{"formula": "aluminum nitride", "sg": "F4̄3m, #216", "case": "+1.6% isotropic strain within the (110) plane", "xc": "PBE", "remark": "without LO-TO splitting", "highest-frequency Γ mode without LO–TO splitting [cm⁻¹]": 622, "expt.": "AlN (F-43m): highest zone-centre phonon 646 cm⁻¹ (film, infrared spectroscopic ellipsometry)"}
{"formula": "TaMoCo2", "sg": "Cmmm", "case": "+2.4% shear strain between [001] and [100]", "xc": "PBEsol", "remark": "without LO-TO splitting", "highest-frequency Γ mode without LO–TO splitting [cm⁻¹]": 265}
{"formula": "Pb₄ReMnSr₂", "sg": "I4̄m2, #119", "xc": "PET-OMat-S (machine-learned potential)", "remark": "doubtful: it relaxed to a cell whose proportions differ from the given one's by over 8%; without LO-TO splitting", "highest-frequency Γ mode without LO–TO splitting [cm⁻¹]": 181}
{"formula": "Pt₃IrSi₄", "sg": "I4mm, #107", "xc": "MACE-MPA-0 (machine-learned potential)", "remark": "without LO-TO splitting", "highest-frequency Γ mode without LO–TO splitting [cm⁻¹]": 360}